Compound  Symmetry  Case  Theory  Result  lab value
AsCl$_{5}$  P$\bar{4}$3m  -  r²SCAN+D4  V/N 31.6 A^3/atom  -
Cs2Na(BF4)F2  Pc  -  r2SCAN meta-GGA  total magnetic moment per atom 0.00 μ_B/atom  -
potassium thorium fluoride K$_{5}$Th$_{2}$F$_{13}$  Amm2  gap: HSE06, wavelength: 589, thickness: 500  r²SCAN with independent particles and HSE06's gap, where absorption reaches 1 per μm  threshold energy hν for an absorption coefficient of 1 per micron 7.96 eV  -
Fe4Mo2O13  R-3  -  r2SCAN meta-GGA  formation enthalpy -1.70 eV per atom  -
SrCuBS$_{3}$  C2/m  -  r2SCAN meta-GGA  formation enthalpy -1.07 eV per atom  -
LiTcO3  R3c  -  r2SCAN meta-GGA  mass density 5.17 g/cc; energy above the lowest-energy combination of other phases 45 meV per atom; cohesive energy per atom 5.08 eV per atom; density of states at the Fermi level 0.32 per eV per atom  -
lutetium titanium oxide Lu$_{2}$TiO$_{5}$  Pnma  -  HSE06 hybrid DFT  V/N 12.8 A^3/atom  -
nickel oxide Ni$_{7}$O$_{8}$  P2$_{1}$/m  -  r²SCAN+U  V/N 9.4 A^3/atom  -
cubic TlI  Pm$\bar{3}$m  -  HSE06+D3  total magnetic moment per atom 0.00 μ_B/atom  -
Na$_{2}$Cr$_{2}$SiO$_{6}$  C2  -  DFT (PBE)  maximum magnetic moment on an individual atom 2.29 Bohr magnetons; saturation magnetization 0.00 T; lowest energy among non-FM spin configurations, referenced to FM -134 meV per magnetic atom  -
aluminum molybdenum oxide AlMoO$_{4}$  C2/m  -  r2SCAN meta-GGA  V/N 9.8 A^3/atom  -
titanium ruthenium phosphide TiRuP  Pnma  -  r²SCAN+rVV10  mass density 7.32 g/cc; energy above the lowest-energy combination of other phases -79 meV per atom; cohesive energy per atom 6.18 eV per atom; density of states at the Fermi level 0.72 per eV per atom  -
intermetallic UNiGa$_{3}$  I4mm  -  r2SCAN meta-GGA  maximum magnetic moment on an individual atom 2.40 Bohr magnetons; saturation magnetization 0.00 T; abs(P(E$_{F}$)) 0.0 %; lowest energy among non-FM spin configurations, referenced to FM -39 meV per magnetic atom  -
LiTlHgTe2  I-4m2  -  r2SCAN meta-GGA  mass density 7.30 g/cc; energy above the lowest-energy combination of other phases 22 meV per atom; cohesive energy per atom 2.26 eV per atom  -
bismuth chromium oxide BiCrO$_{3}$  Pna2$_{1}$  -  r²SCAN+U  maximum magnetic moment on an individual atom 2.41 Bohr magnetons; saturation magnetization 0.00 T; lowest energy among non-FM spin configurations, referenced to FM -25 meV per magnetic atom  BiCrO3 (C2/c): saturation moment per atom 0.01 μB (in a saturating field, approximate weak net moment of antiferromagnet, below 120 K); BiCrO3 (monoclinic distorted perovskite, C2/c): ordered moment 2.55 μB (powder, for Cr, neutron diffraction)
rhenium boride ReB$_{4}$  P6$_{3}$/mmc  -  r2SCAN meta-GGA  V/N 8.0 A^3/atom  -
lead tantalum oxide PbTaO$_{4}$  C2/c  -  r²SCAN+rVV10  formation enthalpy -2.35 eV per atom  -
KNaSO$_{4}$  Cc  -  HSE06 hybrid DFT  calculated E$_{gap}$ 6.73 eV  -
intermetallic LiIr$_{2}$Al  Fm$\bar{3}$m  -  DFT (PBE)  bulk modulus B$_{0}$ 189 GPa  -
osmium gallium boride Os$_{6}$GaB$_{3}$  P$\bar{6}$m2  -  r2SCAN meta-GGA  elastic shear modulus 203 GPa; Young's modulus of elasticity 509 GPa  -
tetragonal BiOI  -  -  mBJ  calculated minimum direct gap minus fundamental gap with the modified Becke–Johnson potential 0.25 eV  -
V$_{2}$O(PO$_{4}$)  P$\bar{1}$  -  r²SCAN+rVV10  V/N 10.0 A^3/atom  -
CoMnO$_{3}$(OH)  Pm  -  r²SCAN+rVV10  V/N 7.8 A^3/atom  -
Na$_{2}$Ba$_{2}$OTe$_{2}$  I4/mmm  -  DD-RSH-CAM with spin-orbit coupling  calculated E$_{gap}$ 2.87 eV  -
BeP$_{2}$O$_{5}$F$_{2}$  Pbcm  -  r²SCAN+rVV10  total magnetic moment per atom 0.00 μ_B/atom  -
Cs2TlScF6  Fm-3m  -  r2SCAN meta-GGA  mass density 5.08 g/cc; energy above the lowest-energy combination of other phases -5 meV per atom; cohesive energy per atom 4.62 eV per atom  -
BaMnSbAs  P4/nmm  -  r2SCAN meta-GGA  mass density 5.74 g/cc; energy above the lowest-energy combination of other phases 24 meV per atom; cohesive energy per atom 3.60 eV per atom; density of states at the Fermi level 0.06 per eV per atom  -
intermetallic Rh$_{13}$Cu$_{2}$  I4/mmm  -  r2SCAN meta-GGA  mass density 12.03 g/cc; energy above the lowest-energy combination of other phases 27 meV per atom; cohesive energy per atom 5.19 eV per atom; density of states at the Fermi level 1.17 per eV per atom  -
yttrium silver selenide YAgSe$_{2}$  P2$_{1}$2$_{1}$2$_{1}$  -  HSE06 hybrid DFT  calculated E$_{gap}$ 1.99 eV  -
Co$_{2}$SiP  Pmn2$_{1}$  -  r2SCAN meta-GGA  formation enthalpy -0.51 eV per atom  -
Na2Ni2MnCl8  C2/m  -  r²SCAN+U  formation enthalpy -1.49 eV per atom  -
Ag$_{3}$SbS$_{4}$  Pmn2$_{1}$  -  r2SCAN meta-GGA  mass density 4.92 g/cc; energy above the lowest-energy combination of other phases 9 meV per atom; cohesive energy per atom 3.05 eV per atom  -